Computed values

Sn6Ge2SSe5Te2 (Pm, no. 6) was studied in rev-vdW-DF2, where its cell volume per atom equals 27 Å3/atom. BaTe2S (P-421m) was studied in PBEsol, where its cell volume per atom equals 31 Å3/atom. Within PBE, ScOs2 (P63/mmc, no. 194) is found to have a cell volume per atom of 17 Å3/atom. Within r2SCAN+D3(BJ), W3S4Se2 (Cm, no. 8) is found to have a cell volume per atom of 19 Å3/atom. Within r2SCAN+rVV10, CaCo2O4 (Cmcm, no. 63) is found to have a cell volume per atom of 9 Å3/atom. Within PBEsol, TiSiC2 (P63mc) is found to have a cell volume per atom of 12 Å3/atom. Within MACE-MPA-0 (machine-learned potential), NaAgO (F-43m, no. 216) is found to have a cell volume per atom of 16 Å3/atom. Experiment gives NaAgO (I-4m2) a volume of 17.37 Å³/atom (diffraction). Within PBEsol, Al2InAs3 (Cmc21, no. 36) is found to have a cell volume per atom of 24 Å3/atom.